Crystal  Symmetry  Case  Theory  Remark  Ionization potential [eV]  lab value
ZrO2  Pca21  (100) surface, 5.3 Å film  RPBE  -  7.16  -
Pb4CdTe5(110) slab  I4/m  21.2 Å film  PBEsol  -  4.50  -
ordered Si0.5Ge0.5(11-20) slab  P3m1  6.0 Å film, hydrogen-capped  r2SCAN  -  4.84  -
Ge5SiAsP5  -  freestanding sheet  PBE  doubtful  5.69  -
rutile GeO2  P42/mnm  (100) surface, 11.1 Å film  LDA  -  8.69  -
BeZnSe2(110) slab  I-42d  9.7 Å film  HSE06@PBE  -  6.47  -
AlOF  Pmmn  freestanding sheet, 1 layer  r²SCAN+D4  -  8.38  -
Ga2AlN3(11-20) slab  P3m1  9.5 Å film  HSE06  -  6.48  -
ordered Zr0.5Ti0.5PCl  Pm  freestanding sheet, 2 layers  LDA  doubtful  6.53  -
4H-SnS2  -  freestanding sheet, 2 layers  HSE06@PBE  -  7.27  SnS2 (P-3m1): ionisation energy 6.44 eV (single crystal, 300 K, slight surface contamination, possible band bending, XPS)
ordered Hf0.5Zr0.5O2(010) slab  P21/m  7.2 Å film  PBE  -  5.98  -
CoCl2  P-3m1  freestanding sheet, 3 layers  TPSS  -  6.59  -
Sc2AlN3  C2/m  (001) surface, 5.9 Å film  PBE  -  3.40  -
antifluorite Li2O(111) slab  -  10.7 Å film  PBE  -  3.94  -
Pb5S4Te  C2/m  (110) surface, 8.2 Å film  r²SCAN+rVV10  -  4.83  -
ordered AlAs0.8Sb0.2(100) slab  I-4m2  8.2 Å film  PBEsol  -  5.01  -
ZB GaAs(110) slab  -  22.0 Å film  HSE06@PBE  -  5.25  ionisation energy 5.47 eV ((110) face)
ordered Cd0.5Mg0.5Cl2  -  freestanding sheet  HSE06@PBE  -  8.96  -
InS  C2/m  freestanding sheet, 2 layers  HSE06@PBE  -  6.25  -
wurtzite AlP  P63mc  (10-10) surface, 6.7 Å film  PBE  -  5.76  -
ordered W0.5Mo0.5S2  Cm  freestanding sheet, 1 layer  r²SCAN+rVV10  -  6.03  -
chalcopyrite NaPN2(110) slab  I-42d  10.5 Å film  HSE06+D3(BJ)-ATM  -  6.08  -
rhombohedral CrCl3  -  freestanding sheet, 2 layers  r²SCAN+rVV10  -  7.37  -
InGaAl2P4  Cm  (010) surface, 9.8 Å film  r2SCAN  -  5.76  -
ordered GeTe0.75Se0.25  -  freestanding sheet  LDA  -  4.31  -
Zn2PI  -  sulfur at the phosphorus position in a sheet, 1 in 9  PBE  doubtful  3.88  -
ordered ZnS0.5Se0.5(11-20) slab  P3m1  7.7 Å film  HSE06@PBE  -  6.64  -
RbC2N3  -  (100) film, about 9 Å thick, with P for the outermost N  LDA  -  5.26  -
rutile (TiO2)  -  (001) facet, 7.4 Å film  WC  -  5.60  ionisation energy 7.36 eV (single crystal, (001) face, photoelectron spectroscopy)
MoSeTe  Cm  freestanding sheet, 1 layer  LDA  -  5.21  -
BiSbSe2Te  R3m  sheet, 3 layers  optB88-vdW  doubtful  5.71  -
ordered Ga0.5Al0.5P(11-20) slab  P3m1  5.7 Å film  r2SCAN  -  5.97  -